Computed values

## Co6Zn2CdSi3 (Cmmm)
SevenNet-0 (machine-learned potential) results
average volume per atom: 12.0 Å3/atom

## YAgS$_{2}$(001) surface (P$\bar{4}$2$_{1}$m), 16.3 Å slab
HISS results
remark: doubtful: it includes the strain energy of another functional's geometry
surface energy per unit area: 0.65 J/m2

## Cr$_{2}$Ir (Fd$\bar{3}$m)
MS-B86bl results
D(E) averaged from about 0.4 eV below to about 0.4 eV above E$_{F}$: 0.731 states/eV per atom

## MgPbSn2Te4 (P2/m)
DFT-r2SCAN results
calculated highest occupied to lowest unoccupied eigenvalue gap: 0.136 eV

## Zr8NO2 (P-3m1)
HSE03 results
calculated electronic band gap: 0.00 eV

## barium metavanadate(010) surface (P2$_{1}$/c), 10.6 Å slab
DFT-HSE06 results
calculated E$_{g}$^dir: 3.553 eV

## AlB$_{7}$P$_{6}$As$_{2}$ (P3m1), neutral point defect V$_{P}$ (site 3 of 6), supercell size: 48 atoms
GFN1-xTB (tight binding) results
D(E) averaged from about 0.4 eV below to about 0.4 eV above E$_{F}$: 0.187 states/eV per atom

## Nb$_{2}$CoIr (Pmn2$_{1}$)
DFT-r2SCAN results
average volume per atom: 15.3 Å3/atom

## RuCuZn2 (Fm-3m), (110) surface, 4.2 Å film
rev-vdW-DF2 results
D(E) averaged from about 0.2 eV below to about 0.2 eV above E$_{F}$: 0.690 states/eV per atom

## HfZr$_{4}$Se$_{7}$Te$_{3}$ (P3m1)
r2SCAN+D3(BJ) results
remark: doubtful: the average over energy may be far from the value at the Fermi level itself, and can even change the other way
D(E) averaged from about 0.4 eV below to about 0.4 eV above E$_{F}$: 0.197 states/eV per atom

## Ca2Zn3GaGe4 (C222), Hg substituting for Zn (4-fold site), 1 in 9
r2SCAN-L results
remark: doubtful: it includes the strain energy of another functional's geometry
energy of substitution: 0.67 eV

## D019 MoIr$_{3}$, point defect Sr$_{Mo}$, 1-in-6 replacement
TPSS results
D(E) averaged from about 0.4 eV below to about 0.4 eV above E$_{F}$: 0.554 states/eV per atom

## Fe6SnSi (P4/mmm), Ge substituting for Sn, 1 in 4
PBEsol+DMFT results
maximum PM-phase persistent d-shell moment: 2.390 μ_B
maximum instantaneous local moment of a d shell: 2.632 μ_B

## Ba$_{3}$As$_{2}$S$_{8}$ (P$\bar{3}$m1)
DFT-r2SCAN results
median optical transition energy: 6.507 eV

## Li2CaBr4 (C2/m), (010) surface, 8.5 Å film
DFT-PBEsol results
calculated E$_{g}$^dir: 4.297 eV

## Ba2Au2Sn (Immm), (010) surface, 12.8 Å film
DFT-PBEsol results
surface energy per unit area: 0.57 J/m2

## Ru$_{6}$CoAg (P4/mmm), point defect Cd$_{Ag}$, 1-in-4 replacement
DFT (LDA) results
D(E) averaged from about 0.4 eV below to about 0.4 eV above E$_{F}$: 1.342 states/eV per atom

## MgIrZn(110) surface (I4mm), 8.9 Å slab
DFT-r2SCAN results
average nearest-neighbor distance ⟨d$_{NN}$⟩: 2.555 Å
extent of the slab's atomic coordinates along the surface normal: 7.250 Å
closest atom–atom distance: 2.461 Å

## Cs$_{3}$MoO$_{3}$F$_{3}$ (R3), point defect P$_{O}$, 1-in-9 replacement
DFT-r2SCAN results
total magnetic moment per cell: 1 μ_B
maximum local spin moment: 0.508 μ_B

## NiZrGeAs (P4/nmm)
MACE-MPA-0 (machine-learned potential) results
shear modulus (VRH average): 80.14 GPa
isotropic Young's modulus in the Voigt–Reuss–Hill (VRH) scheme: 201.5 GPa
elastic stiffness constant C$_{11}$: 238.0 GPa
elastic stiffness constant C$_{12}$: 99.03 GPa
elastic stiffness constant C$_{13}$: 101.8 GPa
elastic stiffness constant C$_{33}$: 176.1 GPa

## KTlCl$_{4}$(001) surface (I4$_{1}$/a), 7.5 Å slab
PBEsol+D3(BJ) results
remark: doubtful: it includes the strain energy of another functional's geometry
surface energy per unit area: 0.26 J/m2

## Si2C (P2/m), neutral C vacancy (next to 1 C), 24-atom cell, Si-rich
DFT-HSE06 results
remark: doubtful: it includes the strain energy of another functional's geometry
E$_{form}$: 3.47 eV

## Ni$_{9}$Al$_{3}$C (P4/mmm), point defect Pb$_{Al}$ (site 1 of 2), x_Pb = 8.33%
DFT-r2SCAN results
remark: doubtful: the average over energy may be far from the value at the Fermi level itself, and can even change the other way
D(E) averaged from about 0.4 eV below to about 0.4 eV above E$_{F}$: 0.584 states/eV per atom

## SiGeS$_{4}$ (I4$_{1}$/a)
vdW-DF results
bulk elastic modulus: 29 GPa

## BaGe$_{2}$As$_{2}$ (P4$_{2}$mc), point defect P$_{As}$, x_P = 12.5%
DFT-HSE06 results
calculated maximum gap around the Fermi energy: 0.753 eV
calculated highest occupied to lowest unoccupied eigenvalue gap: 0.753 eV

## MgZrSb2 (P-3m1), (10-10) surface, 7.1 Å film
DFT-HSE06 results
remark: doubtful: this k-mesh is coarse for a metal
EA: 4.58 eV

## CsCl-type CaHg
CHGNet 0.3.0 (machine-learned potential) results
average volume per atom: 27.9 Å3/atom

## Zr4SnS8 (R-3m), Ta substituting for Zr (site 1 of 2), 1 in 8
PET-MAD-S 1.6 (machine-learned potential) results
energy of substitution: 2.46 eV

## rutile MgF2 (P42/mnm), Ag substituting for Mg, 1 in 8
revPBE0 results
calculated maximum gap around the Fermi energy: 4.335 eV
calculated highest occupied to lowest unoccupied eigenvalue gap: 3.224 eV
total magnetic moment per cell: 1 μ_B
maximum local spin moment: 0.698 μ_B
experiment: undoped MgF2 (P42/mnm): band gap 12.4 eV (reflectance)

## Pt$_{4}$NiAlCo$_{4}$ (Cmmm)
DFT-r2SCAN results
heat of formation: -0.30 eV/atom

## Mg$_{3}$ZnCd$_{2}$S$_{3}$Se$_{3}$ (Cm)
DFT-PBEsol results
heat of formation: -0.97 eV/atom

## CoPt$_{3}$Ni$_{2}$(100) surface (C2/m), 12.9 Å slab
DFT-HSE06 results
remark: doubtful: it includes the strain energy of another functional's geometry
surface energy per unit area: 1.27 J/m2